Q: What does LDA give for Y4AlS3 (I4/mmm) (on the lattice of Y4InS3)?
A: The DOS within ~0.2 eV of E_F is 0.297 states/eV per atom.

Task: estimate the HSE06 result for CoCu₃Al₆ (P3m1, trigonal).
Answer: DOS within ~0.2 eV of E_F 0.143 states/eV per atom

Q: What does HSE06 give for Mg₂BeCd₃Se₆ (P3m1, trigonal)?
A: The calculated bandgap is 2.01 eV.

Q: What does evGW@r²SCAN give for MoO₃ (molybdic oxide) (Cmcm, orthorhombic) (under uniaxial strain of +2% in the [100] direction)?
A: The calculated bandgap is 0.98 eV.
In the lab, unstrained MoO3 (orthorhombic layered, Pnma) shows a band gap of 3.0 eV.